Computed values

crystal, space group, case, functional, remark, result, measured
orthorhombic Au2NiF5, #63, -, PBE+U, -, highest spin moment of any atom 1.830 μ_B, -
Na2CuCrF6, Pnnm, -, DFT-r2SCAN, -, highest spin moment of any atom 2.880 μ_B, -
orthorhombic Cr4OSe3Cl4, #25, on the lattice of Cr4OS3Cl4, HSEsol, -, highest spin moment of any atom 3.165 μ_B, -
BiFeO2F2, C2/c, -, DFT-r2SCAN, -, highest spin moment of any atom 4.180 μ_B, -
tau-Ta2Co21B6, -, -, DFT-PBE, -, highest spin moment of any atom 1.610 μ_B, -
orthorhombic Lu2FeB2C2, #72, -, DFT-PBE, -, highest spin moment of any atom 1.310 μ_B, -
rhombohedral CoNiC2O6, #148, -, DFT-PBE, -, highest spin moment of any atom 2.568 μ_B, -
LiFePO4, Pnma, -, DFT-r2SCAN, not the ground state, highest spin moment of any atom 3.663 μ_B, "ordered moment = 3.8 μB (olivine, for Fe, neutron diffraction)"
tetragonal MnHg2S3, #119, +1% biaxial strain in the (100) plane, DFT-PBEsol, -, highest spin moment of any atom 3.808 μ_B; E(ε) − E(0) 1.178 meV atom⁻¹; direction-averaged in-plane stress σip (positive for tension) 0.818 GPa, -
Mn4CdO8, R-3m, -, PBE+U, -, highest spin moment of any atom 4.500 μ_B, -
CaNiV2O7, Pmmn, -, PBE+U, -, highest spin moment of any atom 1.800 μ_B, -
MnGa4, Im-3m, -, MS2, -, highest spin moment of any atom 1.305 μ_B, "ordered moment = 0.8 μB (cubic PtHg4 type, for Mn, 1.5 K, neutron powder diffraction)"
orthorhombic AgFeF4, #65, -1.5% uniaxial strain along [100], HSE03, -, highest spin moment of any atom 4.312 μ_B, -
monoclinic MoV3O8, #12, +1.5% biaxial strain in the (001) plane, DFT-HSE06, -, highest spin moment of any atom 1.396 μ_B, -
tetragonal MnO2, #102, +1% uniaxial strain along [110], PBE0, -, highest spin moment of any atom 2.539 μ_B, "unstrained MnO2 (rutile, P42/mnm): ordered moment = 2.34 μB (for Mn, neutron scattering)"
rhombohedral SbFeO3, #161, -, LDA+U, -, highest spin moment of any atom 4.219 μ_B, -
GdRu2Fe2Ge2, Pnnm, -, PBE+U, -, highest spin moment of any atom 6.950 μ_B, -
cubic LiTl2NiF6, #225, -, DFT-r2SCAN, -, highest spin moment of any atom 1.880 μ_B, -
SrMnBi2, I-4m2, -, DFT-PBE, -, highest spin moment of any atom 3.787 μ_B, "SrMnBi2 (I4/mmm): ordered moment = 3.75 μB (single crystal, for Mn, 10 K, single-crystal neutron diffraction)"
orthorhombic Co2SbVO6, #63, -, PBE+U, -, highest spin moment of any atom 2.710 μ_B, -
tetragonal La3FeAl2O9, #123, +2% biaxial strain in the (110) plane, DFT-PBEsol, doubtful, highest spin moment of any atom 2.100 μ_B, -
orthorhombic Cr4Zr2Si5, #72, -, DFT-PBE, -, highest spin moment of any atom 0.000 μ_B, -
CoRh2O4, Fd-3m, at 2 GPa, PW91, -, highest spin moment of any atom 2.431 μ_B, "CoRh2O4 (Fd-3m): ordered moment = 3.11 μB (for Co, at 4 K, by neutron diffraction, on a powder)"
cubic Gd3CSb, #221, +6.75% shear strain between [110] and [001], LDA (VWN), -, highest spin moment of any atom 6.945 μ_B, -
tetragonal Cs2NiO2, #139, on the lattice of Rb2NiO2, WC, -, highest spin moment of any atom 1.220 μ_B, -
monoclinic CaLaCr2O6, #7, -, DFT-r2SCAN, -, highest spin moment of any atom 2.690 μ_B, -
tetragonal Rh4V4Si6Ge, #139, -, DFT-PBE, -, highest spin moment of any atom 0.000 μ_B, -
orthorhombic Nb3Co4B7, #63, -, DFT-PBE, -, highest spin moment of any atom 0.140 μ_B, -
MnBi2Te4, -, "isolated sheet, +2% biaxial strain in its plane", DFT-PBE, -, "highest spin moment of any atom 4.240 μ_B; E(ε) − E(0) 5.036 meV atom⁻¹; average in-plane stress σ2D (+ tensile, − compressive) 1.721 N/m", -
Mn2SSe, P4mm, -, DFT (LDA), -, highest spin moment of any atom 3.648 μ_B, -
trigonal MgMn5S3Se3, #156, +3% biaxial strain in the (10-10) plane, DFT-PBE, -, highest spin moment of any atom 4.413 μ_B; E(ε) − E(0) 9.146 meV atom⁻¹; direction-averaged in-plane stress σip (positive for tension) 2.089 GPa, -
monoclinic BaCr2O5, #12, -, PBE+U, -, highest spin moment of any atom 2.920 μ_B, -